Calculated properties

| Compound | Space group | System | Functional | Remark | Result | measured |
|---|---|---|---|---|---|---|
| TbMnSi | P4/nmm, #129 | - | DFT-r2SCAN | - | ρ_calc 6.91 g/cc; signed distance to the hull of all other phases (positive above) -14 meV/atom; electronic density of states at the Fermi level N(EF) 0.41 per eV per atom | - |
| alpha-zinc diphosphide | - | - | r2SCAN+rVV10 | - | magnetization M 0.00 μ_B/atom | - |
| RbScO2 | I-42d | - | DFT-r2SCAN | - | modulus of rigidity 19 GPa; Young modulus 50 GPa | - |
| ordered GeTe0.25Se0.75 | Pmn21, #31 | neutral Te vacancy (VTe), Te-rich growth conditions | r2SCAN+rVV10 | - | formation energy 1.64 eV | - |
| (10-17) LiTbSe2 surface | R-3m, #166 | - | DFT-r2SCAN | - | γ_surf 0.43 J m-2 | - |
| ordered W0.8Mo0.2 | I4/m, #87 | - | DFT-r2SCAN | - | formation enthalpy 0.00 eV/atom | - |
| (100) pyrite-type SiN2 surface | - | - | DFT-r2SCAN | - | valence band maximum below the vacuum level 6.10 eV | - |
| Hf2N2Te | P42/nmc | - | DFT-r2SCAN | - | modulus of rigidity 48 GPa; Young modulus 128 GPa | - |
| Sc6ThHf7N14 | R-3 | - | DFT-r2SCAN | - | average volume per atom 11.9 Å^3/atom | - |
| antifluorite potassium sulfide | - | - | r2SCAN+rVV10 | - | ρ_calc 1.84 g/cc; signed distance to the hull of all other phases (positive above) -173 meV/atom; cohesive energy Ec 2.91 eV/atom | density 1.81 g/cm³ (fluorite, pycnometric), cohesive energy 199.9 kcal/mol (experimental atomization energy per formula unit) |
| (111) Y4Pd3 surface | I-43d, #220 | - | DFT-r2SCAN | - | γ_surf 1.17 J m-2 | - |
| Sc3SiB6 | Cmcm | - | DFT-r2SCAN | - | incompressibility 175 GPa | - |
| decafluorobiphenyl (C12F10) | Fdd2, #43 | B-for-C substitution (BC) | the study of a defect (r2SCAN+rVV10, along one configuration coordinate) | - | Huang-Rhys factor of the defect 2.0; room-temperature spectral width of the acceptor emission 0.48 eV | - |
| Cs8Mo3O12(AsO4) | P1, #1 | - | r2SCAN+U | - | ρ_calc 4.31 g/cc; signed distance to the hull of all other phases (positive above) 26 meV/atom | - |
| Y3Cu2Al9 | Immm | (123) surface | DFT-r2SCAN | - | γ_surf 1.29 J m-2 | - |
| Ti2WN4 | Cmmm, #65 | - | DFT-r2SCAN | - | magnetization M 0.00 μ_B/atom | - |
| NaTiO(OH)3 | R-3, #148 | - | DFT-HSE06 | - | average volume per atom 11.4 Å^3/atom | - |
| Ti4MoN4 | I4/m, #87 | - | DFT-r2SCAN | - | ρ_calc 6.10 g/cc; signed distance to the hull of all other phases (positive above) 98 meV/atom; cohesive energy Ec 6.46 eV/atom; electronic density of states at the Fermi level N(EF) 0.29 per eV per atom | - |
| germanium dioxide (GeO2) | P-3m1, #164 | - | DFT-HSE06 | - | calculated band gap 5.20 eV | GeO2 (rutile, P42/mnm): band gap 4.68 eV (10 K, optical absorption) |
| Na5Ca7Co4N12 | Pm, #6 | - | DFT-r2SCAN | - | modulus of rigidity 30 GPa; Young modulus 77 GPa | - |
| Ta5Ni35CuIn5Te4 | Amm2, #38 | - | DFT-r2SCAN | - | average volume per atom 13.3 Å^3/atom | - |
| (100) gamma-silicon nitride surface | - | - | band alignment in G0W0 (on r2SCAN's bands) | about 0.3 eV more on a face of like energy | E_vac − E_VBM at the G0W0 level 8.34 eV; E_vac − E_CBM (G0W0, most stable face) 2.87 eV | Si3N4 (amorphous): electron affinity 2 eV |
| AlAs2O6 | P63 | neutral O vacancy, O-rich | DFT-r2SCAN | - | formation energy 2.56 eV | - |
| AuZn16Ge8Si8As31 | P1, #1 | - | DFT-HSE06 | - | formation enthalpy -0.23 eV/atom | - |